Computed values

[revPBE] CePO4 (cerium phosphate) in P2_1/c, No. 14: bulk modulus = 90 GPa [lab value: bulk modulus 121 GPa (polycrystal)]
[AM05, under hydrostatic pressure] huebnerite manganese tungstate: bulk modulus = 125 GPa [lab value: bulk modulus 131 GPa (single crystal, high-pressure single-crystal diffraction of Macavei and Schulz)]
[r2SCAN+D4] InN (indium nitride): bulk modulus = 143 GPa [lab value: bulk modulus 144 GPa (wurtzite, X-ray diffraction)]
[PBE0] cubic Laves phase lanthanum dialuminide: bulk modulus = 71 GPa [lab value: bulk modulus 69 GPa]